| Compound | Space group | Case | Functional | Remark | Result | measured |
|---|---|---|---|---|---|---|
| ZnCa3F8 | Cmmm, no. 65 | (100)-plane biaxial strain: -1.2% | PBE | - | calculated min. direct gap 5.640 eV | - |
| Bi3Se4 | R-3m | -0.8% uniaxial strain along [11-20] | PBE+D3(BJ) | - | density of electronic states g(E) within roughly 0.2 eV on either side of the Fermi level 0.392 states/eV per atom; strain energy -0.075 meV/atom; tension-positive uniaxial stress 0.067 GPa | - |
| Pb2Si4C3Ge3 | P3m1, no. 156 | in the Sn2Si4C3Ge3 lattice | optB88-vdW | - | calculated band gap 0.00 eV | - |
| SnMgO2 | P4mm, no. 99 | under 2 GPa | PBE+D3(BJ) | - | calculated min. direct gap 1.759 eV | - |
| VTiHf2O8 | Cm, no. 8 | - | PBE+U | - | largest single-site spin moment (m_max) 1.060 Bohr magnetons | - |
| ZrSiS | P4/nmm, no. 129 | (110)-plane biaxial strain: -0.8% | PET-MAD-S 1.6 (machine-learned potential) | without LO-TO splitting | ω_max(Γ) 344 1/cm | unstrained ZrSiS (tetragonal PbFCl-type, P4/nmm): highest zone-centre phonon 347 cm⁻¹ (single crystal, 300 K, Raman spectroscopy) |
| Al2InP3 | P3m1, no. 156 | under 2 GPa | MACE-MPA-0+D3(BJ) (machine-learned potential) | - | average volume per atom 21.5 Å3/atom | - |
| InScSe2Te | R3m, no. 160 | - | PBE+D3(BJ) | - | crystal density 5.722 g/cm³; ⟨d_NN⟩ 2.755 Å; unit-cell parameter a 3.971 Å; c-axis lattice parameter 28.39 Å; average distance from the In site to its 6 nearest neighbors 2.823 Å | - |
| Al | Fm-3m | - | LDA | - | compression modulus 84 GPa | bulk modulus 75 GPa (293 K) |
| Mn2PbGeO6 | P4mm, no. 99 | - | LAK | doubtful | density of electronic states g(E) within roughly 0.2 eV on either side of the Fermi level 0.069 states/eV per atom; spin polarisation in the vicinity of the Fermi level 81.37 % | - |
| wurtzite GaP | P6_3mc, no. 186 | [11-20] axis strained by +2.4%, remaining dimensions unchanged | rVV10 | - | calculated min. direct gap 0.950 eV | GaP (wurtzite, P63mc): band gap 2.13 eV (nanostructure, 4 K) |
| Al7Pt4Ir | P2/m, no. 10 | under 16 GPa | r2SCAN | - | calculated band gap 0.00 eV | - |
| AlV4C3 MAX phase | - | (0001)-plane biaxial strain: +1.5% | PBE | - | density of electronic states g(E) within roughly 0.4 eV on either side of the Fermi level 0.459 states/eV per atom; strain energy 6.425 meV/atom; average in-plane stress (σ_xx + σ_yy)/2 (tensile > 0) 6.870 GPa | - |
| Al4GaAs5 | R3m, no. 160 | - | PBEsol | - | average volume per atom 22.9 Å3/atom | - |
| Ga2TeSe | P-3m1, no. 164 | (0001)-plane biaxial strain: +3.6% | PBE+D3(BJ) | - | calculated band gap 0.00 eV | GaTe0.5Se0.5 (alloy, monoclinic, C2/m): band gap 1.8 eV (nanostructure, photoluminescence) |
| purple plague (AuAl2) | Fm-3m | - | PBE+D3(BJ) | - | average volume per atom 17.9 Å3/atom | volume 18.00 Å³/atom (diffraction) |
| Mg3ZnO4 | P4/mmm | -2.4% uniaxial strain along [001] | GW (G0W0 from PBE) | - | calculated band gap 4.58 eV | - |
| Bi4SeTe5 | - | sheet, +3.6% uniaxial strain in its plane, at right angles to a shortest lattice vector | PBEsol | - | unit-cell parameter a 4.269 Å; lattice parameter b 7.721 Å; ⟨d_NN⟩ 3.064 Å; distance between the outermost atomic planes 7.380 Å; shortest Te–neighbor distance in the first coordination shell 3.038 Å; distance from tellurium to the furthest atom in its first coordination sphere 3.205 Å | - |
| SnOS | P213 | +2% uniaxial strain along [110] | rev-vdW-DF2 | doubtful: it includes the strain energy of another functional's geometry | strain energy 1.659 meV/atom | - |
| defect chalcopyrite Ga2ZnS4 | - | (001)-plane biaxial strain: +1% | r2SCAN | - | perpendicular strain ε_⊥ along the (001) normal -0.965 % | - |
| Na3AsS4 | P-42_1c, no. 114 | in the Na3AsSe4 lattice | PBE | - | calculated min. direct gap 1.678 eV | - |
| SnSi3Ge4 | P3m1, no. 156 | (0001)-plane biaxial strain: +1.2% | MACE-MPA-0 (machine-learned potential) | - | average volume per atom 23.9 Å3/atom | - |
| GaAl2As3 | P3m1 | -1.6% uniaxial strain along [1-100] | MS2 | doubtful | CBM effective mass 0.34 m_0 | - |
| ZnBaOS | Cmcm, no. 63 | [100] axis strained by -3%, remaining dimensions unchanged | HSE06 | - | calculated min. direct gap 3.894 eV | - |
| defect chalcopyrite Al2CdTe4 | - | (001)-plane biaxial strain: -3% | LDA | - | calculated band gap 1.34 eV | - |
| Ge7C | C2/m | - | r2SCAN | - | density of electronic states g(E) within roughly 0.4 eV on either side of the Fermi level 0.079 states/eV per atom | - |
| CdKCsSe2 | P-4m2, no. 115 | - | GW (G0W0 from PBE) | - | calculated band gap 1.97 eV | - |
| TiSeTe | P3m1, no. 156 | - | r2SCAN+rVV10 | - | density of electronic states g(E) within roughly 0.2 eV on either side of the Fermi level 0.350 states/eV per atom; Fermi velocity averaged over the Fermi surface 3.967 10⁵ m/s | - |
| NbVTaCN2 | Amm2, no. 38 | (010)-plane biaxial strain: -3% | r2SCAN | - | average volume per atom 10.5 Å3/atom | - |
| Ni3Pd | Pmmm, no. 47 | - | PBEsol | - | average volume per atom 11.5 Å3/atom | - |
| rutile CrO2 | P42/mnm | - | PBE | - | average volume per atom 9.6 Å3/atom | volume 9.50 Å³/atom (diffraction) |
| PbZrSr2O6 | C2/m, no. 12 | - | PBE | - | CBM effective mass 0.38 m_0 | - |